Calculated properties

According to LDA, PbSn₃O₄ (Cm) has an energy of formation of -1.5 eV/atom. At the r²SCAN level, SnCo₃Nb₃GeSi₂ (Pm) (+2% strain along [100], no Poisson relaxation) (remark: doubtful: the cells may differ in a second way, such as a distortion that only some of them made, so their differences needn't come from the stated change) shows a shortest distance from Co to its first shell of neighbours of 2.232 Å and a longest distance from Co to its first shell of neighbours of 2.647 Å. According to LDA, W2SSe3 (P3m1) has a computed smallest direct gap of 1.313 eV. At the PBE+D3(BJ) level, ordered W₀.₅Mo₀.₅S₂ (R3m) (ε_biax = +0.75% in the (0001) plane) shows a computed smallest direct gap of 1.473 eV. As measured, unstrained W0.5Mo0.5S2 (alloy, P63/mmc) has a smallest direct gap of 1.92 eV (80 K, reflectance). At the r²SCAN level, ordered RuGe₀.₇₅Si₀.₂₅ (R3) (ε_biax = -2% in the (0001) plane) shows a volume of 14 Å³/atom. According to GGA-PBE, Pb3HgMgTe5 (R3m) (+2.4% uniaxial strain along [0001]) has an energy relative to the unstrained cell of 2.272 meV/atom and a uniaxial stress, positive in tension of 0.958 GPa. According to GGA-PBE, Cs2InSbBr6 (Fm-3m) (-3% biaxial strain in the (111) plane) has a computed smallest direct gap of 0.482 eV. According to MACE-MPA-0 (machine-learned potential), TiSrN₂ (P4/nmm) has a volume of 15 Å³/atom. At the GGA-PBE level, GeWO₅ (I4mm) (at a pressure of 3 GPa) shows a computed smallest direct gap of 2.263 eV. At the GGA-PBE level, natrite (soda ash) (ε_biax = +1.5% in the (001) plane) (remark: without LO-TO splitting) shows a top optical phonon of 1393 cm-1. Experimentally, Na2CO3 (C2/m) has a highest zone-centre phonon of 1425 cm⁻¹ (film, 80 K, infrared absorption). At the HSE06 level, half-Heusler zirconium nickel tin shows a computed band gap of 0.6 eV. Measurements on it find a band gap of 0.46 eV (activation of high-temperature resistivity). According to GGA-PBEsol, a sheet of SnCuO₂ (biaxial in-plane strain ε = +1.5%) (remark: without LO-TO splitting) has a top optical phonon of 530 cm-1. At the PBE+U level, AgNi3F7 (Imma) shows a largest spin moment on one atom of 1.850 μB. According to SevenNet-0 (machine-learned potential), Na₃Cl₂Br (I4/mmm) (ε_biax = +1% in the (110) plane) has an energy relative to the unstrained cell of 0.700 meV/atom and a mean in-plane stress, positive in tension of 0.445 GPa. According to GGA-PBE, ZnCoTe₂ (R3m) (uniaxial strain ∥ [11̄00]: -3%) has a density of states within about 0.2 eV of the Fermi level of 0.485 states/eV per atom, a mean Fermi velocity of 3.864 10⁵ m/s, a spin polarisation near the Fermi level of -5.66 % and a largest spin moment on one atom of 1.693 μB. At the GGA-PBEsol level, orthorhombic palladium monogermanide (ε_biax = +1% in the (010) plane) shows a lattice constant a of 5.766 Å, a lattice constant b of 3.520 Å, a lattice constant c of 6.261 Å, a density of 9.360 g/cm³, a mean distance to the nearest neighbour of 2.490 Å and a shortest distance from Pd to its first shell of neighbours of 2.490 Å. In the lab, PdGe (Pnma) shows a = 5.8, b = 3.5 Å (powder, X-ray diffraction, on the paper's own axes). According to GGA-PBEsol, NaInO₂ (sodium indate) (R3̄m) has an energy of formation of -1.7 eV/atom. According to PET-OMAD-S (machine-learned potential), Pb₄C₃Ge (P4̄m2) (ε_biax = +3% in the (001) plane) has an energy relative to the unstrained cell of 10.58 meV/atom and a mean in-plane stress, positive in tension of 2.547 GPa. At the HSE06@PBE level, PbK₄I₆ (Pbam) shows a computed band gap of 3.9 eV. According to GGA-PBE, V₃Rh₄Ge₆ (I4/mmm) has a volume of 16 Å³/atom. According to r²SCAN, B1 scandium arsenide has a Poisson's ratio (Hill average) of 0.229, a longitudinal speed of sound in a polycrystal of 5.995 km/s, a transverse speed of sound in a polycrystal of 3.556 km/s and an elastic Debye temperature of 427.7 K. At the r²SCAN level, ordered Mg₀.₅Cd₀.₅S (R3m) (ε_biax = +2% in the (0001) plane) shows a hole mass (harmonic mean over directions) of 0.501 m_e, an energy relative to the unstrained cell of 5.899 meV/atom and a mean in-plane stress, positive in tension of 2.047 GPa. According to LDA, Ge₈Si₇C (Cm) (at a pressure of 2 GPa) has a density of states within about 0.4 eV of the Fermi level of 0.080 states/eV per atom. At the Stillinger-Weber (force field) level, ordered HgSe₀.₈Te₀.₂ (I4̄m2) (uniaxial strain ∥ [001]: +2%) shows a lowest optical phonon at the zone centre (negative if imaginary) of 32.74 cm⁻¹.